Computed values

With r2SCAN meta-GGA, we obtain for In substituting for Ge in SnGe2Si3N8 [C2/m] (12.5% In) (remark: doubtful: the moment doesn't fit the electron count, so bands are partly filled on this k-mesh) a net spin magnetisation per cell of 0.778 μB and a highest spin magnetic moment among all atomic sites of 0.077 μB. As measured, PtSb2 (Pa-3) has a = 6.43 Å (powder X-ray diffraction with silicon standard) and a density of 10.964 g/cm³ (300 K). Calculations on geversite (PtSb₂) with DFT (PBE) yield an a-axis length of 6.547 angstrom, a ρ of 10.38 g cm⁻³, a mean nearest-neighbour distance of 2.713 angstrom and a shortest nearest-neighbor distance of 2.713 angstrom. With DFT-LDA, we obtain for BaBiO2Cl [Cmcm] an atomic volume of 20.4 Å^3/atom. With r2SCAN+rVV10, we obtain for a 2D form of orthorhombic PbBr₂ [Cmce] (1 monolayer) a conduction band minimum below the vacuum level of 4.07 eV. Calculations on a slab cut parallel to the (112̄0) plane of Zr (around 8 angstroms thick, outermost zirconium swapped out for hafnium) with DFT (PBEsol) yield a workfunction of 3.22 eV. In experiments on SnO2 (rutile, P42/mnm), the ionisation energy is 8.5 eV. Calculations on the (0001) trigonal SnO₂ surface [P3₂21] (t_film = 8.3 Å) with HSE06@PBE yield an ionization energy of 8.75 eV. With r2SCAN meta-GGA, we obtain for MoGeSi [Pmn21] a density of states N(E) averaged over approximately E_F ± 0.4 eV of 0.111 states/eV per atom. When bulk SiO2 (amorphous, fused silica) is measured, the band gap is 9.0 eV (298 K). Calculations on the (110) surface of SiO2 [I-4] (6.3 Å film) with DFT (PBE) yield a calculated band gap of 3.42 eV. Calculations on a 2D form of monoclinic SnGeS₂Se₂ [Pm] (2 monolayers) with DFT-LDA (remark: doubtful) yield an ionization energy of 5.90 eV. With DFT (PBEsol), we obtain for monoclinic Si₃GeO₈ [C2] an atomic volume of 14.7 Å^3/atom. Calculations on the (101̄0) trigonal Pd₅Ni surface [P3̄m1] (t_film = 7.2 Å) with DFT (PBE) yield a workfunction of 4.95 eV. With r2SCAN meta-GGA, we obtain for a Cl dopant on a Se site in monoclinic Te₅Se [C2] (sublattice concentration 1/6) (remark: doubtful) a substitution energy of 0.05 eV.